DFT results

Formula; Symmetry; Case; Theory; Remark; Result; measured
Ba4Zn3F14; #189; -; DFT-r2SCAN; -; average electron effective mass 0.58 m₀; -
Y3CuZn2(101) surface; #123; film thickness 13.2 Å; HISS; -; E_vac − EF 3.57 eV; -
WRu3CoSi5(110) surface; #99; film thickness 8.2 Å; HISS; doubtful: it includes the strain energy of another functional's geometry; surface energy σ 1.59 J m-2; -
aluminum arsenate(100) surface; #65; film thickness 6.0 Å; DFT-HSE06; -; calculated direct band gap 1.011 eV; -
Zr4TaS10; #12; -; DFT-r2SCAN; -; average DOS within approximately ±0.4 eV of the Fermi level 0.270 states/eV per atom; -
Y3Sc2(001) surface; #15; film thickness 12.4 Å; DFT-HSE06; doubtful: it includes the strain energy of another functional's geometry; surface energy σ 1.25 J m-2; -
Hg2SnSiAs4(100) surface; #82; film thickness 9.0 Å; HISS; -; electron affinity 4.18 eV; -
beta-LiPb; Pm-3m; neutral Li-on-Pb antisite, 32-atom cell; MS0; -; average DOS within approximately ±0.4 eV of the Fermi level 0.343 states/eV per atom; -
MgSb2P2O10; P1; C substituting for P (site 1 of 2), 1 in 6; DFT-HSE06; doubtful; maximum local spin moment 0.178 Bohr magnetons; -
Cs2LiSb; Cmcm; (010) surface, 21.8 Å film; DFT-HSE06; -; "⟨dNN⟩ 3.223 Å; z_max − z_min of the slab's atomic positions 21.15 Å; shortest nearest-neighbor distance 2.582 Å"; -
Ta2W3; #123; Ti atom occupying a W lattice site (site 3 of 4), 1 in every 24 substituted; PET-OMAD-S (machine-learned potential); -; substitutional energy -0.12 eV; -
Cr2FeAl; F-43m; -; SevenNet-0 (machine-learned potential); -; incompressibility 160 GPa; -
MgCdHgS3(010) surface; #44; film thickness 6.2 Å; DFT-r2SCAN; -; electron affinity 4.03 eV; -
In2GaAlSb4; #6; neutral missing Sb atom (site 5 of 8), 32-atom supercell, elemental reference states; DFT-r2SCAN; -; E_form 2.32 eV; -
CaMgIn(10-10) surface; #189; film thickness 20.7 Å; DFT-HSE06; -; calculated energy band gap 0.00 eV; -
stannous chloride; #12; -; DFT-HSE06; -; "calculated direct band gap 3.199 eV; direction-averaged hole mass mh (harmonic mean) 1.461 m₀"; SnCl2 (Pnma): band gap 3.9 eV (300 K, diffuse reflectance)
4H-zinc sulfide; -; Zr atom occupying a Zn lattice site (site 2 of 2), 1 in every 16 substituted; DFT-r2SCAN; doubtful: the moment doesn't fit the electron count, so bands are partly filled on this k-mesh; "net spin magnetic moment per cell 1.889 Bohr magnetons; maximum local spin moment 0.963 Bohr magnetons"; -
MgZn4O5; #71; Al atom occupying a Zn lattice site (site 1 of 2), 1 in every 20 substituted; DFT-PBEsol; -; substitutional energy -2.47 eV; -
Mn8GaGe3; #38; -; SevenNet-l3i5 (machine-learned potential); doubtful: it relaxed to a cell whose proportions differ from the given one's by over 8%; V/N 13.0 Å³/atom; -
Cr3Au5; Cmmm; Cu substituting for Cr (8-fold site), 8.33% Cu; DFT-HSE06; not the ground state; "average DOS within approximately ±0.4 eV of the Fermi level 0.285 states/eV per atom; near-EF spin polarization 12.60 %; net spin magnetic moment per cell 49.91 Bohr magnetons; maximum local spin moment 4.175 Bohr magnetons"; -
Ti2MoC2Si; P63mc; Zr substituting for Ti (3-fold site), 1 in 16; DFT-r2SCAN; -; "length of lattice vector a 3.084 Å; cell length c 17.45 Å; average of the 3 shortest interatomic distances from the doping site 2.226 Å; atomic volume change ΔΩ/Ω0 1.098 %"; -
Ga3Al3N2P4; #6; Pb atom occupying a Ga lattice site (next to 3 N), 1 in every 6 substituted; DFT-r2SCAN; -; substitutional energy 2.01 eV; -
LiCoSO4F; P-1; Mn substituting for Co (site 1 of 2), 1 in 4; PBEsol+DMFT; -; "largest screened d-shell local moment in the paramagnetic phase 4.871 Bohr magnetons; maximum equal-time d-shell moment 4.883 Bohr magnetons"; -
Ba3YHf2O9; P-3m1; -; DFT-HSE06; -; incompressibility 142 GPa; -